formula & symmetry & system & experiment & theory & remark & result \\
\hline
MoWCoNi2Si4 & Cm, monoclinic & - & - & r²SCAN & - & E_form -0.07 eV atom⁻¹ \\
monoclinic lanthanum niobate & - & - & optical gap 4.35 eV (from a fit that allows for excitons, at an unstated temperature, by diffuse reflectance, on a powder) & DD-PBE0 & - & calculated largest energy gap near the Fermi level 6.250 eV; calculated highest occupied to lowest unoccupied eigenvalue gap 6.250 eV \\
Hf2BC3 & Imm2, orthorhombic & - & - & mBEEF & doubtful: it includes the strain energy of another functional's geometry & E_form -0.10 eV atom⁻¹ \\
Sc5CCl8 & C2/m & N substituting for Cl (site 2 of 4), 1 in 16 & - & GGA-PBEsol & - & D(E) averaged from about 0.4 eV below to about 0.4 eV above E_F 0.360 states/eV per atom \\
ScNi2Al3 & P63/mmc & neutral Al-on-Ni antisite, 48-atom cell, from the pure elements & - & GGA-PBEsol & - & energy of formation 1.08 eV \\
potassium sodium iridium chloride K2NaIrCl6 & I4/m, tetragonal & fluorine on the chlorine site (2-fold site), 1 in 18 & - & mBJ & - & calculated largest energy gap near the Fermi level 2.530 eV; calculated highest occupied to lowest unoccupied eigenvalue gap 2.530 eV \\
intermetallic SrZnGa & Imm2, orthorhombic & (010) face, 11.3 Å film & - & r²SCAN+SOC & doubtful & D(E) averaged from about 0.2 eV below to about 0.2 eV above E_F 0.410 states/eV per atom \\
chalcopyrite AgInSe2 & I-42d & Ir substituting for In, 1 in 10 & - & HSE & doubtful: the run may have ended in a false, metastable or unconverged electronic or spin state & substitution energy E_sub 4.01 eV \\
intermetallic TaZn2Al5 & C2/m, monoclinic & vanadium on the tantalum site, 1 in 4 & - & HSE & doubtful: it includes the strain energy of another functional's geometry & substitution energy E_sub 0.22 eV \\
intermetallic LaSc5Al4 & P4/mmm, tetragonal & - & - & PET-OMAD-S (machine-learned potential) & without LO-TO splitting & maximum zone-center phonon frequency (no LO-TO splitting) 289 cm-1 \\
strontium nickel oxide SrNi4O8 & R-3m, rhombohedral & - & - & PBEsol+DMFT & - & long-time d-shell moment in the paramagnet (maximum over sites) 1.681 μ_B; largest instantaneous d-shell moment m_inst 1.775 μ_B \\
barium copper chromium telluride BaCuCrTe3 & P2_1/m, monoclinic & neutral tellurium vacancy (next to 1 Cr and 3 Cu), 24-atom cell & - & BEEF-vdW & - & total magnetization of the cell 12 μ_B; largest single-site spin moment (m_max) 3.291 μ_B \\
Ga4Al3P3Sb4 & Cm, monoclinic & - & - & r²SCAN & - & lattice parameter along the a axis 7.179 angstrom; cell length b 4.145 angstrom; c lattice constant 23.87 angstrom \\
antimony phosphide & R3m, rhombohedral & two-dimensional crystal, 1 layer & - & PET-OMat-S+D3(BJ) (machine-learned potential) & - & cleavage energy E_cl 0.80 J/m² \\
ordered ScZr1.5Ti0.5NbC4 & C2/m, monoclinic & - & - & r²SCAN+rVV10 & - & D(E) averaged from about 0.4 eV below to about 0.4 eV above E_F 0.166 states/eV per atom; formation energy referenced to the Imma phases of ScZr2NbC4 and ScTi2NbC4 16.56 meV per atom \\
tantalum molybdenum nitride Ta2MoN3 & P-6m2, hexagonal & neutral nitrogen vacancy (next to 6 Ta), 24-atom cell & - & r²SCAN & - & D(E) averaged from about 0.4 eV below to about 0.4 eV above E_F 0.368 states/eV per atom \\
sodium tetraiodoaluminate & I-4, tetragonal & (100) face, 17.8 Å film & - & HSE & - & calculated band gap 4.83 eV \\
Sc3CoCu2 & Cmmm & neutral Sc vacancy (14-fold site), 24-atom cell, from the pure elements & - & r²SCAN & - & energy of formation 2.34 eV \\
intermetallic VZn5Pt3 & Imm2, orthorhombic & - & - & vdW-DF2 & - & calculated band gap 0.00 eV \\
In2Ga2Se3Te & Pm & sheet, 2 layers & - & vdW-DF & doubtful & electron affinity χ 4.85 eV \\
manganese(II) carbonate & P2/c, monoclinic & (010) face, 14.3 Å film & - & HSE & not the ground state & net magnetic moment μ 1.00 μB per atom \\
hafnium tin platinum selenide HfSnPt2Se8 & P2/m, monoclinic & gallium on the platinum site (site 2 of 2), 1 in 4 & - & r²SCAN+rVV10 & - & lattice parameter along the a axis 6.495 angstrom; cell length b 3.766 angstrom; c lattice constant 11.49 angstrom; average distance from the dopant site to its 6 nearest neighbors 2.623 angstrom; ΔV_atom/V_atom -1.512 % \\
V5Se4 & I4/m & (110) surface, 13.0 Å film & - & GGA-PBEsol & - & D(E) averaged from about 0.2 eV below to about 0.2 eV above E_F 0.890 states/eV per atom \\
L12 FePd3 & Pm-3m & Mo substituting for Fe, 1 in 8 & - & PBEsol+DMFT & - & long-time d-shell moment in the paramagnet (maximum over sites) 3.077 μ_B; largest instantaneous d-shell moment m_inst 3.179 μ_B \\
Ti5C3P2 & R-3m, rhombohedral & neutral titanium vacancy (site 1 of 3), 40-atom cell, from the pure elements & - & r²SCAN & - & energy of formation 7.68 eV \\
intermetallic Ca2Ir2Ga & Immm, orthorhombic & (100) face, 6.0 Å film & - & PET-OMAD-S (machine-learned potential) & - & surface energy γ 1.32 J/m² \\
gold indium antimonide Au3In3Sb & R-3, rhombohedral & cadmium on the indium site, 1 in 12 & - & SevenNet-0 (machine-learned potential) & - & substitution energy E_sub -0.05 eV \\
Sc2AsTe & P63/mmc & (11-20) surface, 9.8 Å film & - & HSE12 & - & calculated band gap 0.00 eV \\
lanthanum cobalt aluminum silicide La3CoAl3Si2 & P-62m, hexagonal & (10-10) face, 18.4 Å film & - & r²SCAN+rVV10 & - & work function 2.73 eV \\
ordered Ga0.5Al0.5As0.5Sb0.5 & Cm, monoclinic & (010) face, 5.3 Å film & - & r²SCAN+D3(BJ) & - & work function 4.34 eV \\
intermetallic PtPd14Bi & Amm2, orthorhombic & - & - & HSE & - & D(E) averaged from about 0.4 eV below to about 0.4 eV above E_F 1.085 states/eV per atom \\
TaW2Mo2 & R-3m & Hf substituting for W, 1 in 14 & - & r²SCAN+D3(BJ)-ATM & doubtful & substitution energy E_sub 0.20 eV \\